DFT results

Crystal  Symmetry  Case  Theory  Remark  Result  expt.
monoclinic Mg2SnGeN4  Pc  -1% strain applied along the [001] axis  DFT-PBE  -  hole effective mass (harmonic mean over directions) 0.532 m0  -
hexagonal NbP  P63/mmc  -  DFT-PBE  -  K_0 172 GPa  NbP (I41md): bulk modulus = 207 GPa (synchrotron XRD in a diamond anvil cell)
InYO3  P3m1  -  DFT-PBE  doubtful: the cell is unstable against strain in DFT  C11 217.1 GPa; C12 152.8 GPa; C13 98.66 GPa; C33 157.5 GPa; C44 48.86 GPa  -
AlBNAs  R3m  -  PBE+SOC  doubtful: the gap is so narrow that the bands may be inverted  m_e* 0.35 m0  -
tetragonal Ag2NiSn  P4/nmm  under biaxial strain of +1% in the (110) plane  DFT-PBEsol  -  N(E) within ~0.2 eV of E_F 0.466 states/eV per atom; mean in-plane stress (negative in compression) 1.286 GPa  -
rhombohedral InBN2  R3m  -  DFT-PBEsol  -  volumetric mass density 6.124 g cm⁻³; average nearest-neighbor distance ⟨d_NN⟩ 1.701 angstrom; a-axis lattice constant 3.050 angstrom; c-axis length 15.52 angstrom; In-site bond length averaged over the 4 nearest neighbours 2.078 angstrom  -
InP  -  under biaxial strain of -1% in the (001) plane  HSE06@PBE  -  calculated band gap 1.1 eV  unstrained InP (zincblende, F-43m): band gap = 1.42 eV
hcp Ir  P63/mmc  -  MEAM (force field)  -  min. optical phonon freq. at Γ (imag. as negative) 144.2 cm⁻¹  -
AlGa5Se6  -  ultrathin sheet, isotropic in-plane strain of -0.75%  PET-MAD-S 1.6+D3(BJ) (machine-learned potential)  -  min. optical phonon freq. at Γ (imag. as negative) 55.03 cm⁻¹  -
hexagonal Ni7Si4  P-6m2  -  DFT-PBEsol  without LO-TO splitting  maximum zone-center phonon frequency (no LO-TO splitting) 433 cm⁻¹  -
TaNb3Co8  R3m  +1.5% biaxial strain in the (0001) plane  DFT-PBEsol  -  strain along the (0001) plane normal -0.988 %  -
orthorhombic MgCrO4  Cmcm  uniaxially strained by +2% along [001], zero transverse strain  DFT-PBEsol  -  m_e* 2.65 m0  -